DFT results

Q: What does PET-OMAD-S (machine-learned potential) give for TaNb$_3$N$_4$ in Pmm2?
A: The incompressibility is 299 GPa.

Q: What does PET-OMat-S (machine-learned potential) give for InAl$_2$Bi$_3$ in P3m1?
A: The elastic stiffness constant C$_{44}$ is 15.39 GPa, the Poisson's ratio (Voigt–Reuss–Hill average) is 0.285, the aggregate compressional wave velocity V$_P$ is 3.076 km s⁻¹, the aggregate shear-wave velocity V$_S$ is 1.687 km s⁻¹ and the elastic Debye temperature θ$_D$ is 169.9 K.

Task: estimate the PBE+U result for NaNi$_2$P$_2$O$_8$ in P2$_1$/c.
Answer: ΔH$_f$ -2.1 eV per atom

Q: What does PET-OMat-S (machine-learned potential) give for Ni$_8$Ge$_3$Si$_5$ in Cm?
A: The lowest optical phonon frequency at Γ (imaginary shown as negative) is 95.48 1/cm.

Q: What does r2SCAN meta-GGA give for SrCaTiMnO$_6$ in Pmmm?
A: The maximum spin magnetic moment on a single atom is 2.694 Bohr magnetons.

When C (P63/mmc) at ambient pressure is measured, the volume is 5.66 Å³/atom (diffraction).
Q: What does PBEsol+D3 give for hexagonal diamond (C) (at 4 GPa)?
A: The cell volume per atom is 6 Å3/atom.

Experiment gives In0.5Ga0.5N (alloy, wurtzite, P63mc) a band gap of 1.75 eV (film, 295 K, optical absorption).
Task: estimate the HSE06@PBE result for InGaN$_2$ in P3m1 (-1% uniaxial strain along [11-20]).
Answer: calculated band gap 1.3 eV

Task: estimate the optB88-vdW result for LiInSe$_2$ in P$\bar{4}$m2 (remark: without LO-TO splitting).
Answer: highest optical phonon frequency at Γ 362 1/cm

Task: estimate the DFT (PBEsol) result for Sr2NiCoO6 in P4/mmm (-2.4% biaxial strain in the (100) plane).
Answer: magnetic moment 0.3 Bohr magnetons per atom

Q: What does PBE+D3 give for CdMgS2 in P3m1?
A: The calculated lowest direct band-gap energy E$_{dir}$ is 2.020 eV.

Q: What does HSE06@PBE give for a 2D form of Bi$_2$Se$_2$Te?
A: The ionization potential (IP) is 6.3 eV.

Q: What does r2SCAN meta-GGA give for VTaSe$_4$ in P$\bar{6}$m2 (-1% biaxial strain in the (0001) plane)?
A: The magnetic moment is 0.2 Bohr magnetons per atom.

Q: What does revTPSS give for Ni$_2$PBr in P3m1?
A: The average DOS within approximately ±0.2 eV of the Fermi level is 0.913 states/eV per atom, the mean Fermi velocity ⟨v$_F$⟩ is 2.644 10⁵ m/s, the spin polarization near the Fermi level is -45.39 % and the maximum spin magnetic moment on a single atom is 0.667 Bohr magnetons.

Q: What does PET-OMat-S (machine-learned potential) give for A15 Nb3Al in Pm-3n (+1% biaxial strain in the (110) plane)?
A: The E$_{strain}$ is 1.460 meV atom⁻¹ and the average in-plane stress (tensile positive) is 1.316 GPa.

Task: estimate the LAK result for PbAl$_2$HfO$_6$ in P4/mmm (on the lattice of BaAl2HfO6).
Answer: hole conductivity effective mass (directional harmonic mean) 2.163 m_0

Task: estimate the PBE+D4 result for monoclinic NaOH in P2$_1$/m (-1% biaxial strain in the (001) plane).
Answer: electron effective mass 0.48 m_0

Q: What does DFT (PBE) give for Ga$_5$AlN$_6$ in Cm (at 5 GPa)?
A: The maximum distance from Ga to its first-shell neighbors is 1.971 Å and the relative change in volume ΔV/V$_0$ is -2.660 %.

Task: estimate the rSCAN result for Pt$_4$Ge$_3$Si$_3$ in P$\bar{6}$m2.
Answer: average DOS within approximately ±0.2 eV of the Fermi level 0.333 states/eV per atom

Q: What does RPBE give for In$_2$AuSb$_3$ in Cc (remark: doubtful: it includes the strain energy of another functional's geometry)?
A: The ΔH$_f$ is 0.1 eV per atom.

Measurements on PbSe0.5Te0.5 (alloy, Fm-3m) find a band gap of 0.3 eV (300 K, optical gap).
Q: What does HSE06 hybrid DFT give for Pb2SeTe in P3m1?
A: The calculated lowest direct band-gap energy E$_{dir}$ is 1.500 eV.

Q: What does DFT (PBE) give for TaWMo$_4$P$_6$ in Pmm2?
A: The average DOS within approximately ±0.4 eV of the Fermi level is 0.398 states/eV per atom.

Task: estimate the PET-OMat-S (machine-learned potential) result for ZrN in P63/mmc (+1.5% biaxial strain in the (10-10) plane) (remark: without LO-TO splitting).
Answer: highest optical phonon frequency at Γ 594 1/cm

Q: What does DFT (PBEsol) give for CoAg$_3$ in Pmm2 (-3% uniaxial strain along [100])?
A: The a-axis length is 2.647 Å, the unit-cell edge length b is 4.603 Å, the lattice parameter c is 4.941 Å, the calculated density is 10.55 g/cm3, the mean nearest-neighbor separation is 2.647 Å and the smallest first-neighbour distance of cobalt is 2.647 Å.

In the lab, unstrained WN (P-6m2) shows a volume of 10.23 Å³/atom (diffraction).
Task: estimate the DFT (PBE) result for hexagonal WN in P$\bar{6}$m2 (-1.5% biaxial strain in the (0001) plane).
Answer: cell volume per atom 10 Å3/atom